Simulation summary

Cr₃B₄ in Immm
functional: LDA
cell volume per atom: 8 Å³/atom
experimental value: volume 8.20 Å³/atom (diffraction)

WMoO6 in Imma, +1.5% uniaxial strain along [010]
functional: r²SCAN
cell volume per atom: 14 Å³/atom

BiRuO3 in R3c, -1.5% biaxial strain in the (0001) plane
functional: r²SCAN
cell volume per atom: 12 Å³/atom

CoNi2Si6 in Immm
functional: GFN1-xTB (tight binding)
cell volume per atom: 14 Å³/atom

α-ZrSi in Pnma, -2.4% biaxial strain in the (001) plane
functional: GGA-PBEsol
cell volume per atom: 17 Å³/atom
experimental value: unstrained ZrSi (Pnma): volume 17.41 Å³/atom (diffraction)

ScGaO3 in R32
functional: revPBE
cell volume per atom: 11 Å³/atom

NiCoPd₂O₄ in C2/m
functional: GGA-PBE
cell volume per atom: 11 Å³/atom

Cd3S2Se in Cm, -0.75% biaxial strain in the (100) plane
functional: MACE-MPA-0 (machine-learned potential)
cell volume per atom: 27 Å³/atom

AlB₇N₈ in Pmm2, under 1 GPa
functional: PBE+D3(BJ)
cell volume per atom: 9 Å³/atom

CrB-type YGe
functional: PET-MAD-S 1.6 (machine-learned potential)
cell volume per atom: 23 Å³/atom

PdCoSi₂ in P2₁, +1.5% uniaxial strain parallel to [010]
functional: GGA-PBEsol
cell volume per atom: 12 Å³/atom

L12 FePd₃, (001)-plane biaxial strain: +1.2%
functional: GGA-PBE
cell volume per atom: 15 Å³/atom

B2 NiBe
functional: GGA-PBE
cell volume per atom: 9 Å³/atom

B2 RuZr in Pm3̄m
functional: r²SCAN
cell volume per atom: 17 Å³/atom
experimental value: volume 17.16 Å³/atom (diffraction)

rock-salt LaS in Fm-3m
functional: LDA
cell volume per atom: 24 Å³/atom
experimental value: volume 24.24 Å³/atom (diffraction)

ordered Mg₀.₅Hg₀.₅In₂S₄ in F4̄3m, (110)-plane biaxial strain: +3%
functional: MACE-MPA-0 (machine-learned potential)
cell volume per atom: 24 Å³/atom

ordered WSe₁.₅Te₀.₅ in P3m1, -1% uniaxial strain parallel to [112̄0]
functional: rev-vdW-DF2
cell volume per atom: 22 Å³/atom

Co₂Ta in Fd3̄m
functional: LDA
remark: doubtful
cell volume per atom: 12 Å³/atom
experimental value: volume 12.59 Å³/atom (diffraction)

SnAl₂SrO₆ in R3
functional: GGA-PBE
cell volume per atom: 11 Å³/atom

ordered Ge₀.₂₅Si₀.₇₅ in P3m1
functional: GFN1-xTB (tight binding)
cell volume per atom: 23 Å³/atom

fluorite ceric oxide
functional: PET-OMat-S (machine-learned potential)
cell volume per atom: 14 Å³/atom
experimental value: volume 13.18 Å³/atom (298 K, diffraction)

Ag₂LaLi in P4/mmm, -0.8% uniaxial strain parallel to [110]
functional: PW91
cell volume per atom: 24 Å³/atom

ZrI4 in P-43m, +2% biaxial strain in the (001) plane
functional: CHGNet 0.3.0+D3(BJ) (machine-learned potential)
cell volume per atom: 46 Å³/atom

rocksalt titanium(III) nitride, (001)-plane biaxial strain: -3%
functional: GFN1-xTB (tight binding)
cell volume per atom: 9 Å³/atom
experimental value: unstrained TiN (Fm-3m): volume 9.51 Å³/atom (diffraction)